Computed values

DFT-r2SCAN predicts that CoPtSn4 (P4/mmm) has a cell volume per atom of 20.9 A^3/atom. r2SCAN+rVV10 gives Bi₄SeS₂ (R3̄m, no. 166) a compression modulus of 39 GPa. DFT-r2SCAN predicts that GdFeO3-type RhBiO₃ has a cell volume per atom of 12.2 A^3/atom. a fit to the RPA's screening (on r2SCAN's bands) gives BeY₂O₄ (Pnma, no. 62) an inverse screening length of 1.40 Å⁻¹. r2SCAN+U predicts that betaII-FeLi₂SiO₄ has a wavenumber of the lowest optical phonon at the Γ point of 116 cm-1. DD-RSH-CAM with spin-orbit coupling predicts that wurtz-stannite CdCu₂SiS₄ has a calculated VBM–CBM gap of 3.02 eV. Measurements on it find an optical gap of 2.52 eV (at an unstated temperature, by diffuse reflectance spectroscopy). r2SCAN+U gives V8O15 (P-1) a compression modulus of 207 GPa. DFT-r2SCAN predicts that Sc₃Se₄ (Cmmm, no. 65) has a calculated VBM–CBM gap of 0.00 eV. r2SCAN+rVV10 predicts that a (130) slab of InAs₂Se₆ (C2/c, no. 15) has a WF of 5.42 eV. phonons alone in r2SCAN, at 300 K gives Sc₈As₄S₃ (C2/m, no. 12) an electronic mean free path ℓ at room temperature from r²SCAN, with any spin–orbit coupling correction included of 5.9 nm and a ρph(300 K) of 44.92 micro-ohm cm. DFT-r2SCAN gives Ta₄LaO₁₂ (Im3̄m, no. 229) a transport spin polarization (negative if minority spins dominate) of -86 %, a smallest principal plasma frequency of 0.54 eV, a maximum plasma frequency over all directions of 0.54 eV, a product of bulk resistivity and electron mean free path of 182.5 10⁻¹⁶ Ω m², a resistivity–mean free path product along the most favorable axis of 182.5 10⁻¹⁶ Ω m² and a product of bulk resistivity and mean free path along the least favourable axis of 182.5 10⁻¹⁶ Ω m². r2SCAN+D4 predicts that a (0001) slab of Y₂GeI₂ (R3̄m, no. 166) has a surface energy of 0.08 J m⁻². DFT-r2SCAN gives AlFeSc (Cmcm, no. 63) an intermediate-to-maximum principal plasma frequency ratio of 0.91, a solar absorptance of a flat surface of 42 %, a light transmittance τv of a layer of thickness 10 nm under daylight illumination of 28 %, a −Re(ε)/Im(ε) at a wavelength of 633 nm of 0.17, a reflectivity R(λ = 633 nm) of 56 % and a reflectivity difference ΔR between polarisations at λ = 633 nm of 7 points. Boltzmann equation in the hybrid HSE06, with Zn's mass set to 24.3 predicts that ordered Mg₀.₈Zn₀.₂Se (P2₁, no. 4) (temperature: 300, grain: 20, mass of: Zn, mass: 24.3) has a proportion of lattice thermal conductivity due to interband phonon tunnelling at room temperature (Boltzmann transport, HSE06, modified mass for one element) of 2.10 %, a Γ_4ph/Γ_total of heat-carrying modes (300 K, BTE, HSE06, modified mass for one element) of 15.0 %, a Λ50% of κL accumulation (300 K, BTE, HSE06, one element's mass changed) of 93.9 nm, a HSE06 phonon BTE thermal conductivity in the a direction at room temperature with a modified mass for one atomic species of 14.96 W/m-K, a HSE06 phonon thermal conductivity in the b direction at room temperature from Boltzmann transport theory with one element's mass artificially altered of 16.63 W/m-K and a HSE06 phonon thermal conductivity in the c direction at room temperature from the Boltzmann transport equation with the mass of one atomic species changed of 14.60 W/m-K. r2SCAN+rVV10 gives BaGeTeO₆ (P312, no. 149) a theoretical density of 5.50 g/cm³, an energy relative to competing phases of -53 meV per atom and a cohesive energy Ec of 4.88 eV/atom. DFT-r2SCAN gives B2 RhMg a cell volume per atom of 14.7 A^3/atom. When it is measured, the volume is 14.88 Å³/atom (diffraction). DFT-r2SCAN predicts that ScCoAl (Cmcm) has a calculated VBM–CBM gap of 0.00 eV. Boltzmann equation in PBEsol gives stannite-type GaZn₂CuSe₄ (temperature: 300) a mean κL at room temperature (BTE, PBEsol) of 10.76 W/m-K, a phonon thermal conductivity κph in the direction where it is lowest, from the Boltzmann equation with the PBEsol functional at room temperature of 10.63 W/m-K, a max/min anisotropy ratio of κ_lat at room temperature from Boltzmann transport calculations using the PBEsol functional of 1.04, a PBEsol-BTE average phonon linewidth normalized by frequency at room temperature of 1.47 % and a relative contribution of phonon coherences to the lattice thermal conductivity at room temperature (BTE, PBEsol) of 1.45 %. DFT-r2SCAN gives Ca₂Sb₂O₇ (Imma, no. 74) an ε∞ (r2SCAN) of 3.65. DFT-HSE06 predicts that yavapaiite-type BaSnP₂O₈ has a calculated min. direct gap of 6.16 eV. In the lab, BaSnP2O8 (C2/m) shows an optical gap of 3.65 eV (UV absorption edge, UV-Vis absorption). DFT-r2SCAN predicts that zinc-blende CdSe (F4̄3m, no. 216) has an ε∞ (r2SCAN) of 6.49. Measurements on CdSe (P63mc) find an electronic permittivity of 5.8 (from reflectivity near 600 cm-1, infrared reflection). HSE06, on the structure from r2SCAN predicts that Ga₄In₂O₉ (P3̄c1, no. 165) has a HSE06 electronic dielectric constant of 3.99. DFT-r2SCAN predicts that ZnBa₃O₄ (Pnma, no. 62) has a magnetic moment of 0.00 μB/atom. DFT-r2SCAN gives HgBi2 (P-3m1) a cell volume per atom of 34.0 A^3/atom.